Simulation summary

tetragonal Rh$_{5}$Co (P4/mmm, No. 123), pressure: 3 GPa
functional: GGA-PBEsol
volume per atom: 12.9 Å³ per atom

B2 MoAl
functional: r²SCAN
volume per atom: 15.0 Å³ per atom

VMnIn2 (F-43m)
functional: HISS
volume per atom: 21.2 Å³ per atom

orthorhombic InBiOTe (Cmme, No. 67), pressure: 1.5 GPa
functional: MACE-MPA-0 (machine-learned potential)
volume per atom: 24.2 Å³ per atom

BaSrBeAs2 (Cm)
functional: PET-MAD-S 1.6 (machine-learned potential)
volume per atom: 28.8 Å³ per atom

orthorhombic PdSnSb$_{2}$ (Cmmm, No. 65)
functional: r2SCAN+SOC
volume per atom: 24.7 Å³ per atom

BaMg2Au2 (I4/mmm)
functional: PET-MAD-S 1.6 (machine-learned potential)
volume per atom: 25.2 Å³ per atom

seifertite (SiO$_{2}$)
functional: GGA-PBEsol
volume per atom: 7.7 Å³ per atom
experimental value: SiO2 (P3221): volume 12.55 Å³/atom (diffraction)

trigonal AlBNP (P3m1, No. 156), uniaxial [1-100] strain of -1%
functional: r²SCAN
volume per atom: 11.4 Å³ per atom

PbCdSn2Se4 (Pmmm)
functional: DFT-LDA
volume per atom: 25.1 Å³ per atom

Sb6S3Se2Te4 (Cm), at 1.5 GPa
functional: rVV10
volume per atom: 29.1 Å³ per atom

orthorhombic MoW$_{3}$Ir$_{2}$Cu$_{2}$ (C222, No. 21)
functional: MACE-MPA-0 (machine-learned potential)
volume per atom: 14.5 Å³ per atom

monoclinic NaLiCdO$_{2}$ (C2/m, No. 12), +1.5% biaxial strain parallel to (001)
functional: r2SCAN+D3(BJ)
volume per atom: 12.7 Å³ per atom

ZrTaRu2 (Fm-3m)
functional: AM05
volume per atom: 16.1 Å³ per atom

monoclinic GaAs (C2/m, No. 12)
functional: DFT-LDA
volume per atom: 22.5 Å³ per atom
experimental value: GaAs (F-43m): volume 22.59 Å³/atom (diffraction)

tetragonal VPd$_{2}$Zn (P4/mmm, No. 123)
functional: r²SCAN
volume per atom: 13.9 Å³ per atom

LiCuHgPbTe4 (I-4)
functional: GGA-PBEsol
volume per atom: 31.5 Å³ per atom

monoclinic SnPbGe$_{3}$Si$_{3}$ (Pm, No. 6), +0.8% biaxial strain parallel to (001)
functional: WC
volume per atom: 25.3 Å³ per atom

monoclinic Al$_{3}$GaSiO$_{8}$ (Cm, No. 8)
functional: r²SCAN
volume per atom: 9.8 Å³ per atom

orthorhombic Zr$_{2}$TiC$_{3}$ (Immm, No. 71)
functional: MS-B86bl
volume per atom: 12.2 Å³ per atom

cubic antiperovskite Ca$_{3}$SnO
functional: LAK
volume per atom: 23.0 Å³ per atom
experimental value: volume 22.59 Å³/atom (diffraction)

cubic Ca$_{2}$AgSb (Fm-3m, No. 225)
functional: r²SCAN
volume per atom: 26.8 Å³ per atom

orthorhombic Co$_{5}$Ge (Amm2, No. 38)
functional: HISS
remark: doubtful: the cell isn't fully relaxed
volume per atom: 12.9 Å³ per atom

hexagonal ScCuSi (P6$_{3}$/mmc, No. 194), +1.6% biaxial strain parallel to (0001)
functional: DFT-LDA
volume per atom: 15.3 Å³ per atom

CoAl4 (R-3m)
functional: DFT-LDA
volume per atom: 14.2 Å³ per atom

triclinic ZnScTlSSe$_{3}$ (P1, No. 1)
functional: SevenNet-l3i5 (machine-learned potential)
volume per atom: 28.5 Å³ per atom

rhombohedral CB$_{4}$Cl$_{6}$O (R3m, No. 160), pressure: 4.5 GPa
functional: rev-vdW-DF2
volume per atom: 17.2 Å³ per atom
experimental value: CB4Cl6O (R3m) at ambient pressure: volume 22.69 Å³/atom (292 K, diffraction)

In2Al2N3P (Cm)
functional: DFT-LDA
volume per atom: 14.8 Å³ per atom

tetragonal YZn$_{2}$Ge (P4/mmm, No. 123), +2.4% biaxial strain parallel to (001)
functional: PET-OMAD-S (machine-learned potential)
volume per atom: 18.7 Å³ per atom

tetragonal BaIr$_{2}$As$_{2}$ (I4/mmm, No. 139)
functional: GGA-PBEsol
volume per atom: 20.8 Å³ per atom

ordered CdS0.2Se0.2Te0.6 (R3m, #160)
functional: GGA-PBEsol
volume per atom: 30.9 Å³ per atom

tetragonal HfTiRh$_{2}$As$_{2}$ (P-4m2, No. 115)
functional: SOGGA11
volume per atom: 17.9 Å³ per atom